First-principles data

Cs2K2ZnP2 (R-3m), +0.75% biaxial strain in the (11-20) plane
functional: DFT-PBEsol
remark: without LO-TO splitting
highest optical phonon frequency at Γ: 405 cm-1

HgHCl (P1, triclinic)
functional: r2SCAN+D3(BJ)
remark: without LO-TO splitting
highest optical phonon frequency at Γ: 4378 cm-1

ZrNi2Cd3 (P6/mmm, hexagonal)
functional: PET-OMat-S (machine-learned potential)
remark: without LO-TO splitting
highest optical phonon frequency at Γ: 287 cm-1

In2Si2S3O3 (P1, triclinic), +2% uniaxial strain along [001]
functional: DFT-HSE06
remark: without LO-TO splitting
highest optical phonon frequency at Γ: 880 cm-1

AlBAs2 (P-4m2, tetragonal), -1.5% biaxial strain in the (001) plane
functional: PET-MAD-S 1.6 (machine-learned potential)
remark: without LO-TO splitting
highest optical phonon frequency at Γ: 653 cm-1

NbCr2C2 (R-3m)
functional: MACE-MPA-0 (machine-learned potential)
remark: without LO-TO splitting
highest optical phonon frequency at Γ: 622 cm-1

Ni2Cu3Al3 (P-62m, hexagonal)
functional: EAM (force field)
remark: without LO-TO splitting
highest optical phonon frequency at Γ: 318 cm-1

Ni3Ge (P63/mmc, hexagonal), +1.2% uniaxial strain along [1-100]
functional: DFT-r2SCAN
remark: without LO-TO splitting
highest optical phonon frequency at Γ: 303 cm-1

NaCdI3 (C2/m), on the lattice of AgCdI3
functional: r2SCAN+D3(BJ)
remark: without LO-TO splitting
highest optical phonon frequency at Γ: 226 cm-1

A15 V3Ga
functional: MACE-MPA-0 (machine-learned potential)
remark: without LO-TO splitting
highest optical phonon frequency at Γ: 127 cm-1

cinnabar (HgS) (P3221), -1.6% biaxial strain in the (11-20) plane
functional: r2SCAN+D3(BJ)
remark: without LO-TO splitting
highest optical phonon frequency at Γ: 342 cm-1
lab value: unstrained HgS (P3121): highest zone-centre phonon = 342 cm⁻¹ (Raman and infrared spectroscopy)

TaNb (Fd-3m, cubic)
functional: DFT-PBEsol
remark: without LO-TO splitting
highest optical phonon frequency at Γ: 205 cm-1

MnCo2Al3 (P4/mmm, tetragonal)
functional: SOGGA
remark: without LO-TO splitting
highest optical phonon frequency at Γ: 417 cm-1

Cu3AsS4 (P-43m, cubic), at 0.5 GPa
functional: DFT-r2SCAN
remark: without LO-TO splitting
highest optical phonon frequency at Γ: 328 cm-1

Au3SF2 (Immm, orthorhombic), +1.6% uniaxial strain along [100]
functional: rVV10
remark: without LO-TO splitting
highest optical phonon frequency at Γ: 299 cm-1

KNa2AuS2 (Pnnm, orthorhombic)
functional: SevenNet-l3i5 (machine-learned potential)
remark: doubtful: it relaxed to a cell whose proportions differ from the given one's by over 8%; without LO-TO splitting
highest optical phonon frequency at Γ: 366 cm-1

GaCl3 (P-1, triclinic), at 1.5 GPa
functional: r2SCAN+D3(BJ)
remark: without LO-TO splitting
highest optical phonon frequency at Γ: 452 cm-1

Ge3Sb2Se2Te4 (R3m, rhombohedral)
functional: rVV10
remark: without LO-TO splitting
highest optical phonon frequency at Γ: 182 cm-1

WPt (P4/nmm)
functional: HSEsol
remark: without LO-TO splitting
highest optical phonon frequency at Γ: 233 cm-1

α-PbO2-type MgH2, started as Pca21
functional: DFT-PBEsol
remark: without LO-TO splitting
highest optical phonon frequency at Γ: 1465 cm-1

VIrGe (F-43m, cubic)
functional: DFT-r2SCAN
remark: without LO-TO splitting
highest optical phonon frequency at Γ: 235 cm-1

stannite Ag2ZnSnS4, +1% biaxial strain in the (110) plane
functional: DFT (LDA)
remark: without LO-TO splitting
highest optical phonon frequency at Γ: 329 cm-1

Ba2BiNbO6 (C2/m, monoclinic)
functional: DFT-PBEsol
remark: without LO-TO splitting
highest optical phonon frequency at Γ: 739 cm-1

SrCuGe (P63/mmc, hexagonal)
functional: DFT-r2SCAN
remark: without LO-TO splitting
highest optical phonon frequency at Γ: 224 cm-1

WGe2 (I4/mmm, tetragonal), +1% uniaxial strain along [110], other dimensions held
functional: DFT-r2SCAN
remark: without LO-TO splitting
highest optical phonon frequency at Γ: 270 cm-1

C11b Cr2Al (I4/mmm)
functional: DFT (LDA)
remark: without LO-TO splitting
highest optical phonon frequency at Γ: 406 cm-1

V2WMo (Fm-3m, cubic), at 3 GPa
functional: DFT-PBEsol
remark: without LO-TO splitting
highest optical phonon frequency at Γ: 301 cm-1

In2Ga2Se3Te (Cm, monoclinic), +2% biaxial strain in the (100) plane, other dimensions held
functional: HSE06+D3(BJ)
remark: without LO-TO splitting
highest optical phonon frequency at Γ: 287 cm-1

VRh (Cmmm, orthorhombic), -0.8% uniaxial strain along [001]
functional: DFT-PBEsol
remark: without LO-TO splitting
highest optical phonon frequency at Γ: 310 cm-1

HfRuI6 (P-31m, trigonal), -0.75% biaxial strain in the (0001) plane
functional: DFT (LDA)
remark: without LO-TO splitting
highest optical phonon frequency at Γ: 215 cm-1

CsRb2As (Fm-3m, cubic)
functional: DFT-PBEsol
remark: without LO-TO splitting
highest optical phonon frequency at Γ: 86 cm-1

MgSc2ZrO6 (R3, rhombohedral)
functional: rigid-ion Morse (force field)
remark: without LO-TO splitting
highest optical phonon frequency at Γ: 788 cm-1